First-principles data

At the rev-vdW-DF2 level, W2SnMoSe4Te4 in Cm (+1% biaxial strain in the (100) plane) shows a volume of 25 Å³/atom.
At the LDA level, VTaNbC3 in P3m1 shows a volume of 10 Å³/atom.
When ZrSiO4 (I41/amd) is measured, the volume is 10.90 Å³/atom (diffraction). According to r²SCAN, zirconium(IV) silicate (ZrSiO4) in P2_1/c has a volume of 10 Å³/atom.
According to GGA-PBEsol, ZnBi2SnO6 in R3 (uniaxial strain ∥ [11-20]: +1.5%) has a volume of 13 Å³/atom.